Simulation summary

Within r2SCAN meta-GGA, CrWNi6 (No. 123) ((1,1) superlattice) is found to have a N(E) within ~0.4 eV of EF of 1.432 states/eV per atom.
Within vdW-DF-cx, In2BPBi2 (No. 119) is found to have a N(E) within ~0.4 eV of EF of 0.234 states/eV per atom.
Within AM05, ordered Mg0.5Cd0.5Te (No. 12) is found to have a N(E) within ~0.4 eV of EF of 0.344 states/eV per atom.
trigonal BaSi2 (P-3m1) was studied in HSE06 hybrid DFT, where its N(E) within ~0.4 eV of EF equals 0.233 states/eV per atom.
As measured, NdMnGe (P4/nmm) has an ordered moment of 3.17 μB (for Mn, 2 K, neutron powder diffraction). Within r2SCAN+SOC, NdMnGe (P4/nmm) (remark: not the ground state) is found to have a N(E) within ~0.4 eV of EF of 1.069 states/eV per atom, a maximum site-projected spin moment of 3.380 μ_B and a maximum magnitude of the site-projected orbital moment of 0.603 μ_B.
Within r2SCAN meta-GGA, Y4N (No. 15) is found to have a N(E) within ~0.4 eV of EF of 1.064 states/eV per atom.
As measured, NbB2 (P6/mmm) has a Young's modulus of 630 GPa. Within BEEF-vdW, AlB2-type NbB2 (P6/mmm) is found to have a N(E) within ~0.4 eV of EF of 0.355 states/eV per atom, a VRH shear modulus G of 207.8 GPa, an aggregate Young's modulus Y (VRH) of 502.6 GPa, an elastic tensor component C11 of 595.8 GPa, an elastic tensor component C12 of 117.7 GPa and an elastic tensor component C13 of 185.8 GPa.
Within rev-vdW-DF2, Ag3Au3Sn2 (No. 25) ((1,1) superlattice) is found to have a N(E) within ~0.4 eV of EF of 0.305 states/eV per atom.
Ni2PdPtSi2 (No. 99) ((1,1) superlattice) was studied in GGA-PBEsol, where its N(E) within ~0.4 eV of EF equals 0.201 states/eV per atom.
Within HSE06 hybrid DFT, U2SbAsSe2 (No. 115) ((1,1) superlattice) is found to have a N(E) within ~0.4 eV of EF of 0.374 states/eV per atom, a degree of spin polarisation around EF of 62.10 % and a maximum site-projected spin moment of 2.469 μ_B.
Ti2Ta2Ru2Co3Ni3 (No. 160) ((1,1) superlattice) was studied in r2SCAN meta-GGA, where its N(E) within ~0.4 eV of EF equals 1.257 states/eV per atom.
Within r2SCAN meta-GGA, CdHgSn2Se2 (No. 49) ((1,1) superlattice) (remark: doubtful: the k-mesh, or the interpolation on it, may be too coarse) is found to have a N(E) within ~0.4 eV of EF of 0.163 states/eV per atom.
Within OFR2, TaNb2WGa2 (No. 99) ((1,1) superlattice) is found to have a N(E) within ~0.4 eV of EF of 0.661 states/eV per atom.
Within HSE12s, Hf6PtPd (No. 200) is found to have a N(E) within ~0.4 eV of EF of 0.862 states/eV per atom.
CaLaCu2Si4 (No. 38) was studied in GGA-PBEsol, where its N(E) within ~0.4 eV of EF equals 0.314 states/eV per atom.
Within HSE06 hybrid DFT, Al2SbAs (P-6m2) (3 + 3 superlattice) is found to have a N(E) within ~0.4 eV of EF of 0.261 states/eV per atom.
Ag2ZnCdInGa (No. 6) ((1,1) superlattice) was studied in HSEsol, where its N(E) within ~0.4 eV of EF equals 0.233 states/eV per atom.
TaSbRh6 (No. 123) ((2,2) superlattice) was studied in GGA-PBEsol, where its N(E) within ~0.4 eV of EF equals 0.668 states/eV per atom.
PbSeS (P4/nbm) (2 + 2 superlattice) was studied in GGA-PBEsol, where its N(E) within ~0.4 eV of EF equals 0.083 states/eV per atom.
Co4Mn2GaSi (No. 129) ((2,2) superlattice) was studied in r2SCAN meta-GGA, where its N(E) within ~0.4 eV of EF equals 0.469 states/eV per atom, its degree of spin polarisation around EF equals 45.36 % and its maximum site-projected spin moment equals 3.101 μ_B.
Within r2SCAN meta-GGA, HfTiNi3CuGa2 (No. 156) ((1,1) superlattice) is found to have a N(E) within ~0.4 eV of EF of 0.504 states/eV per atom.
Within HSE06 hybrid DFT, HfTaW2Si2 (No. 42) is found to have a N(E) within ~0.4 eV of EF of 0.517 states/eV per atom.
Within MVS, Hf3Si (No. 223) is found to have a N(E) within ~0.4 eV of EF of 0.965 states/eV per atom.
Within r2SCAN+rVV10, MoWIrCo (P4/mmm) (1 + 1 superlattice) is found to have a N(E) within ~0.4 eV of EF of 0.587 states/eV per atom.